Computed values

CdZn<sub>3</sub>Se<sub>3</sub>Te (space group Cm); rev-vdW-DF2 (remark: doubtful: the gap is so narrow that the bands may be inverted); mean electron effective mass 0.06 m_e
hcp scandium (space group P6<sub>3</sub>/mmc); LDA; volume 23 Å³/atom; vs experiment: volume = 25.00 Å³/atom (diffraction)
Ca<sub>4</sub>LaB<sub>3</sub>O<sub>10</sub> (space group Cm), under an applied pressure of 2.5 GPa; RS-DDH; computed band gap 7.6 eV
Mo<sub>3</sub>Cu (space group P2/m); r2SCAN; volume 15 Å³/atom
zincblende boron nitride, -0.5% isotropic strain within the (111) plane; GFN1-xTB (tight binding); volume 6 Å³/atom; vs experiment: unstrained BN (F-43m): volume = 5.91 Å³/atom (diffraction)
ordered Ge<sub>0.4</sub>Sn<sub>0.6</sub> (space group Imma); PET-OMAD-S (machine-learned potential); volume 30 Å³/atom
Mn<sub>2</sub>Ge (space group P6<sub>3</sub>/mmc), -1% isotropic strain within the (0001) plane; PBEsol; volume 12 Å³/atom
rocksalt cadmium(II) sulfide (space group Fm-3m), uniaxial strain ∥ [111]: +1%; PBEsol on HSE06 bands with spin–orbit coupling (remark: doubtful); electron mobility at 300 K (mean over directions) 191.9 cm²/(V s); electron mobility at 300 K (along the stress) 193.6 cm²/(V s); electron mobility at 300 K (across the stress, on average) 191.1 cm²/(V s); vs experiment: unstrained CdS (hexagonal, P63mc): electron mobility = 300 cm²/(V s) (300 K)
TaTi<sub>3</sub>Au<sub>2</sub> (space group Amm2); PET-OMAD-S (machine-learned potential); lowest optical phonon at the zone centre (negative if imaginary) 62.81 cm⁻¹
BaSrBiBr (space group R-3m); r2SCAN+SOC; computed band gap 1.7 eV
Mg<sub>3</sub>Cd<sub>2</sub>ZnSe<sub>6</sub> (space group P-4m2); PBEsol; formation energy -0.9 eV/atom
Sn3GeS2Se6 (space group P3m1), +2.4% uniaxial strain along [1-100], other dimensions held; HSE12; computed band gap 0.8 eV